In experiments on unstrained CaSiO3 (C2/c), the volume is 13.27 Å³/atom (diffraction).
Task: estimate the rigid-ion Morse (force field) result for two-layer pseudowollastonite (calcium metasilicate) (C2/c, No. 15) (+2% equibiaxial strain in (001)).
Answer: volume 14 A^3/atom

Task: estimate the PET-OMat-S (machine-learned potential) result for the Ir-Pt-Ni compound Ir<sub>2</sub>PtNi (I-4m2, No. 119).
Answer: volume 14 A^3/atom

Experiment gives PtSn2 (Fm-3m) a volume of 22.25 Å³/atom (diffraction).
Q: What does OFR2 give for fluorite-type PtSn2 (Fm-3m)?
A: The volume is 22 A^3/atom.

Task: estimate the GFN1-xTB (tight binding) result for ordered In<sub>0.8</sub>Ga<sub>0.2</sub>P<sub>0.8</sub>Sb<sub>0.2</sub> (R3m, No. 160).
Answer: volume 27 A^3/atom

Task: estimate the DFT (r2SCAN) result for Rb<sub>3</sub>SO<sub>4</sub>F (P-43m, No. 215).
Answer: volume 20 A^3/atom

In experiments on SrHgO2 (P3221), the volume is 20.14 Å³/atom (diffraction).
Task: estimate the rVV10 result for strontium mercury oxide (SrHgO<sub>2</sub>) (P6<sub>3</sub>/mmc, No. 194).
Answer: volume 21 A^3/atom

Task: estimate the rVV10 result for Ti2AsS2 (C2/m).
Answer: volume 19 A^3/atom

Task: estimate the DFT-LDA result for Hf<sub>2</sub>TiGeO<sub>8</sub> (Cmmm, No. 65).
Answer: volume 11 A^3/atom

Q: What does SevenNet-0 (machine-learned potential) give for RbIrF6 (R-3m)?
A: The volume is 17 A^3/atom.

Q: What does SevenNet-l3i5 (machine-learned potential) give for Mg2CdN2 (C2/m)?
A: The volume is 15 A^3/atom.

Q: What does DFT (r2SCAN) give for Zn2Sn2AsSb3 (C2)?
A: The volume is 30 A^3/atom.

Q: What does DFT (r2SCAN) give for the Nb-Ru-Mo compound NbRu<sub>2</sub>Mo<sub>5</sub> (I4/mmm, No. 139)?
A: The volume is 15 A^3/atom.